Simulation summary

LAK gives TaW₇ [P4/mmm, tetragonal] ((100)-plane biaxial strain: +2%) a near-Fermi-level density of states (DOS, window half-width ≈ 0.2 eV) of 0.311 states/eV per atom.
TM gives Zr₃PbC [Cmcm, orthorhombic] a near-Fermi-level density of states (DOS, window half-width ≈ 0.2 eV) of 0.489 states/eV per atom.
r2SCAN predicts that 211 MAX phase Ta₂AlC has a near-Fermi-level density of states (DOS, window half-width ≈ 0.2 eV) of 0.316 states/eV per atom, a G_VRH of 129.7 GPa, an isotropic Young's modulus in the Voigt–Reuss–Hill (VRH) scheme of 322.2 GPa, an elastic stiffness coefficient c11 of 358.6 GPa, an elastic stiffness coefficient c12 of 135.4 GPa and an elastic stiffness coefficient c13 of 133.8 GPa. As measured, it has a shear modulus of 121 GPa (211 MAX phase) and a Young's modulus of 292 GPa (polycrystal, experiment).
PBEsol+SOC gives Ni₅AuIn₂ [I4/mmm, tetragonal] a near-Fermi-level density of states (DOS, window half-width ≈ 0.2 eV) of 0.914 states/eV per atom, a maximum local spin moment of 0.166 Bohr magnetons and a largest absolute orbital contribution to an atom's magnetic moment of 0.017 Bohr magnetons.
HSE06 gives Ta₄C₃ [R-3m, rhombohedral] (fixed Hf₄C₃ cell) a near-Fermi-level density of states (DOS, window half-width ≈ 0.2 eV) of 0.225 states/eV per atom.
optPBE-vdW predicts that Si₅CSn₄ [R3m, rhombohedral] ((11-20)-plane biaxial strain: +1%, cell clamped out of plane) has a near-Fermi-level density of states (DOS, window half-width ≈ 0.2 eV) of 0.080 states/eV per atom.
rMS-RPBEl gives ordered TiSi₀.₆Ge₀.₄ [Cm, monoclinic] (fixed Sn₅Si₃Ge₂ cell) a near-Fermi-level density of states (DOS, window half-width ≈ 0.2 eV) of 1.013 states/eV per atom.
LDA gives Au₄In [Imma, orthorhombic] a near-Fermi-level density of states (DOS, window half-width ≈ 0.2 eV) of 0.314 states/eV per atom.
PBEsol gives V2Rh2GaAl [P-6m2] a near-Fermi-level density of states (DOS, window half-width ≈ 0.2 eV) of 0.584 states/eV per atom, a G_VRH of 60.34 GPa, an isotropic Young's modulus in the Voigt–Reuss–Hill (VRH) scheme of 164.6 GPa, an elastic stiffness coefficient c11 of 339.4 GPa, an elastic stiffness coefficient c12 of 174.1 GPa and an elastic stiffness coefficient c13 of 98.33 GPa.
r2SCAN gives USbS [I4/mmm] a near-Fermi-level density of states (DOS, window half-width ≈ 0.2 eV) of 1.033 states/eV per atom, a spin polarization around the Fermi energy of 71.30 % and a maximum local spin moment of 2.553 Bohr magnetons.
r2SCAN gives CaAuP [P-6m2, hexagonal] a near-Fermi-level density of states (DOS, window half-width ≈ 0.2 eV) of 0.209 states/eV per atom.
r2SCAN predicts that Co₅Cu [P-6m2, hexagonal] has a near-Fermi-level density of states (DOS, window half-width ≈ 0.2 eV) of 0.800 states/eV per atom, a spin polarization around the Fermi energy of -66.97 % and a maximum local spin moment of 1.885 Bohr magnetons.
r2SCAN predicts that CoAl₈ [I4/mmm, tetragonal] has a near-Fermi-level density of states (DOS, window half-width ≈ 0.2 eV) of 0.517 states/eV per atom.
vdW-DF-C09 predicts that Pt5CuP [P4/mmm] (-1.5% biaxial strain in the (001) plane) has a near-Fermi-level density of states (DOS, window half-width ≈ 0.2 eV) of 0.698 states/eV per atom, a strain-induced change in total energy of 6.531 meV per atom and a ⟨σ∥⟩ (tension positive) of -4.976 GPa.
PBEsol gives Pd₂Cu₂Ag₃ [Cm, monoclinic] a near-Fermi-level density of states (DOS, window half-width ≈ 0.2 eV) of 0.291 states/eV per atom.
r2SCAN gives Rh3NiAl4 [P4/mmm] a near-Fermi-level density of states (DOS, window half-width ≈ 0.2 eV) of 0.368 states/eV per atom, a G_VRH of 96.33 GPa, an isotropic Young's modulus in the Voigt–Reuss–Hill (VRH) scheme of 249.7 GPa, an elastic stiffness coefficient c11 of 308.7 GPa, an elastic stiffness coefficient c12 of 138.4 GPa and an elastic stiffness coefficient c13 of 166.9 GPa.
vdW-DF2 gives CrMo₄Ni [P3m1, trigonal] (fixed WMo₄Ni cell) a near-Fermi-level density of states (DOS, window half-width ≈ 0.2 eV) of 1.169 states/eV per atom, a spin polarization around the Fermi energy of -8.46 % and a maximum local spin moment of 1.063 Bohr magnetons.
r2SCAN+D3(BJ)+SOC gives AuPd2CuSn2 [P3m1] (+0.5% uniaxial strain along [1-100]) a near-Fermi-level density of states (DOS, window half-width ≈ 0.2 eV) of 0.285 states/eV per atom, a strain-induced change in total energy of -0.045 meV per atom and a stress along the uniaxial loading direction (positive for tension) of -0.819 GPa.
r2SCAN predicts that Pb7Bi2 [P-31m] (-2.4% biaxial strain in the (0001) plane) (remark: doubtful: the k-mesh, or the interpolation on it, may be too coarse) has a near-Fermi-level density of states (DOS, window half-width ≈ 0.2 eV) of 0.630 states/eV per atom, a strain-induced change in total energy of 8.665 meV per atom and a ⟨σ∥⟩ (tension positive) of -1.726 GPa.
PBEsol predicts that La₂Pd₄Ga₃Si [P-4m2, tetragonal] (remark: doubtful) has a near-Fermi-level density of states (DOS, window half-width ≈ 0.2 eV) of 0.580 states/eV per atom.
rev-vdW-DF2 predicts that manganese ditelluride [R-3m, rhombohedral] ((0001)-plane biaxial strain: -2.4%, cell clamped out of plane) has a near-Fermi-level density of states (DOS, window half-width ≈ 0.2 eV) of 0.707 states/eV per atom, a spin polarization around the Fermi energy of -26.87 %, a maximum local spin moment of 2.726 Bohr magnetons, a strain-induced change in total energy of 7.974 meV per atom and a ⟨σ∥⟩ (tension positive) of -2.065 GPa. When unstrained MnTe2 (cubic, Pa-3) is measured, the ordered moment is 5 μB (for Mn, 4.2 K).
r2SCAN gives Au₄CuAg₄ [I-42m, tetragonal] (fixed Au₄CuIn₄ cell) (remark: doubtful: this method may have relaxed the cell to another structure than the given one) a near-Fermi-level density of states (DOS, window half-width ≈ 0.2 eV) of 0.275 states/eV per atom.
optB88-vdW predicts that Y₄Hf₃ [I4/mmm, tetragonal] ((001)-plane biaxial strain: +1%) (remark: doubtful: the average over energy may be far from the value at the Fermi level itself, and can even change the other way) has a near-Fermi-level density of states (DOS, window half-width ≈ 0.2 eV) of 1.675 states/eV per atom.
PBEsol+SOC gives Pd₂AgSb [P4/mmm, tetragonal] a near-Fermi-level density of states (DOS, window half-width ≈ 0.2 eV) of 0.458 states/eV per atom and a ⟨vF⟩ of 6.250 10⁵ m/s.
r2SCAN gives Hf₂MnFe₃ [R-3m, rhombohedral] a near-Fermi-level density of states (DOS, window half-width ≈ 0.2 eV) of 0.401 states/eV per atom, a spin polarization around the Fermi energy of 30.43 % and a maximum local spin moment of 2.760 Bohr magnetons.
LDA predicts that fcc iridium ((110)-plane biaxial strain: +3%, cell clamped out of plane) has a near-Fermi-level density of states (DOS, window half-width ≈ 0.2 eV) of 0.973 states/eV per atom, a ⟨vF⟩ of 7.482 10⁵ m/s, a strain-induced change in total energy of 69.47 meV per atom and a ⟨σ∥⟩ (tension positive) of 24.80 GPa.
r2SCAN predicts that BaSrNiSbO₆ [F-43m, cubic] ((001)-plane biaxial strain: -2%) has a near-Fermi-level density of states (DOS, window half-width ≈ 0.2 eV) of 0.174 states/eV per atom, a strain-induced change in total energy of 9.792 meV per atom and a ⟨σ∥⟩ (tension positive) of -6.357 GPa.
PBEsol predicts that HfAu₄Cd [C2/m, monoclinic] has a near-Fermi-level density of states (DOS, window half-width ≈ 0.2 eV) of 0.317 states/eV per atom, a G_VRH of 39.54 GPa, an isotropic Young's modulus in the Voigt–Reuss–Hill (VRH) scheme of 108.8 GPa, a Poisson's ratio (Voigt–Reuss–Hill average) of 0.375, an isotropic aggregate VP of 3.458 km/s and a transverse elastic wave velocity in the polycrystal of 1.546 km/s.
SCAN predicts that WRh2Al [P4/mmm] (+1% biaxial strain in the (100) plane) has a near-Fermi-level density of states (DOS, window half-width ≈ 0.2 eV) of 0.254 states/eV per atom, a ⟨vF⟩ of 7.140 10⁵ m/s and a ⟨σ∥⟩ (tension positive) of 5.280 GPa.
r2SCAN predicts that YbMn₂Pb₂ [I4/mmm, tetragonal] (remark: not the ground state; doubtful: it relaxed to a cell whose proportions differ from the given one's by over 8%; 4f moments left out) has a near-Fermi-level density of states (DOS, window half-width ≈ 0.2 eV) of 0.424 states/eV per atom, a spin polarization around the Fermi energy of -6.55 % and a maximum local spin moment of 4.114 Bohr magnetons.
PBEsol gives LaCuSi [P4/nmm, tetragonal] a near-Fermi-level density of states (DOS, window half-width ≈ 0.2 eV) of 0.652 states/eV per atom.
r2SCAN predicts that Lu₄CuIn₃ [P4/mmm, tetragonal] ((001)-plane biaxial strain: +2.4%, cell clamped out of plane) (remark: doubtful) has a near-Fermi-level density of states (DOS, window half-width ≈ 0.2 eV) of 0.604 states/eV per atom and a strain-induced change in total energy of 10.06 meV per atom.